Ta2I [C2/m]
functional: PW91
heat of formation: 0.48 eV per atom

SnSi2C3 [P3m1]
functional: r2SCAN+D3(BJ)
cell volume per atom: 12.1 Å3/atom

PtNiCo2 [C2/m]
functional: EAM (force field)
remark: without LO-TO splitting
maximum zone-center phonon frequency (no LO-TO splitting): 289 cm-1

ordered GaP0.5As0.5 [Cm]
functional: GGA-PBE
remark: doubtful
static relative permittivity: 14.9

ordered Ge0.25Si0.75 [P3m1], at 0.5 gigapascals
functional: GGA-PBEsol
cell volume per atom: 20.6 Å3/atom

SnPbGe3SiN8 [Pm]
functional: PET-OMat-S (machine-learned potential)
lowest zone-center optical phonon frequency (negative if imaginary): -71.76 cm-1

δ2-molybdenum mononitride, (11-20) plane strained biaxially by +0.8%
functional: SevenNet-l3i5 (machine-learned potential)
cell volume per atom: 10.3 Å3/atom
measured: unstrained MoN (P63mc): volume 10.01 Å³/atom (diffraction)

CsCl-type LaHg [Pm-3m]
functional: MACE-MPA-0 (machine-learned potential)
shear modulus (VRH average): 14.85 GPa
Young's modulus (Voigt–Reuss–Hill average): 40.36 GPa
second-order elastic constant C11: 60.21 GPa
second-order elastic constant C12: 41.32 GPa
second-order elastic constant C44: 20.11 GPa
Poisson's ratio ν_H in the Hill approximation: 0.359

TiYSc2O6 [R32]
functional: GGA-PBE
max. atomic spin moment m_s: 0.791 Bohr magnetons

ScGe2SbS5 [P3m1]
functional: LDA+SOC
conduction-band effective mass: 0.27 m_e

Ru3Ni [Pmmm], (001) plane strained biaxially by -1%
functional: GGA-PBE
density of electronic states g(E) within roughly 0.2 eV on either side of the Fermi level: 1.214 states/eV per atom
mean Fermi speed: 3.769 10⁵ m/s
strain energy: 4.748 meV/atom
half-trace of the in-plane stress tensor (compression negative): -5.838 GPa

YAl5N6 [P-3m1]
functional: GGA-PBEsol
remark: doubtful: the gap is so narrow that the bands may be inverted
harmonic average of the effective mass of holes over crystal directions: 0.473 m_e

scheelite-type zirconium orthogermanate, uniaxial strain ε = +1.5% along [001]
functional: GGA-PBEsol
strain energy: 1.651 meV/atom
axial stress under uniaxial loading (tensile positive): 3.666 GPa

ordered Sc0.5In0.5N [Pmn21]
functional: GGA-PBEsol
cell volume per atom: 14.8 Å3/atom

Pb3Ti2SnO9 [P4mm]
functional: GGA-PBEsol
heat of formation: -2.10 eV per atom

Ag2ZnSiSe4 [C2], C2 atomic arrangement
functional: GGA-PBE
theoretical density: 5.109 g/cm^3
average nearest-neighbor distance: 2.401 angstrom
cell parameter a: 8.581 angstrom
length of lattice vector b: 10.88 angstrom
lattice constant c: 13.73 angstrom
∠(a, c) of the conventional cell: 108.0 degrees

ordered Zr0.25Ti0.75Si [Pmmm]
functional: DFT-LDA
cell volume per atom: 14.6 Å3/atom

TiVC2 [R-3m], (11-20) plane strained biaxially by +1%
functional: GFN1-xTB (tight binding)
strain energy: 2.465 meV/atom
half-trace of the in-plane stress tensor (compression negative): 4.151 GPa

LaB2C2 [P4/mbm], (001) plane strained biaxially by +2%
functional: DFT-LDA
density of electronic states g(E) within roughly 0.2 eV on either side of the Fermi level: 0.215 states/eV per atom

YScAlN3 [P3m1], (0001) plane strained biaxially by +1.5%
functional: r²SCAN
calculated E_g^dir: 1.981 eV

ordered Sn0.125Si0.875 [Pm]
functional: MACE-MPA-0 (machine-learned potential)
heat of formation: 0.06 eV per atom

LaLuO3 [P3m1]
functional: SevenNet-l3i5 (machine-learned potential)
lowest zone-center optical phonon frequency (negative if imaginary): 89.49 cm-1

Pb2MgS2Se [P-3m1], (0001) plane strained biaxially by +2%
functional: GGA-PBEsol
lowest zone-center optical phonon frequency (negative if imaginary): 49.41 cm-1

cubic indium digermanate, at 2 gigapascals
functional: HSE06@PBE
calculated E_g^dir: 3.137 eV
measured: In2Ge2O7 (C2/m) at ambient pressure: band gap 4.43 eV